Calculated properties

- chalcopyrite silver indium sulfide, +2% uniaxial strain parallel to [100]: SevenNet-0 (machine-learned potential) average volume per atom 25.4 A^3/atom; vs observed: unstrained AgInS2 (I-42d): volume 24.16 Å³/atom (diffraction)
- La2MoWN6 (space group Pm): WC average volume per atom 12.9 A^3/atom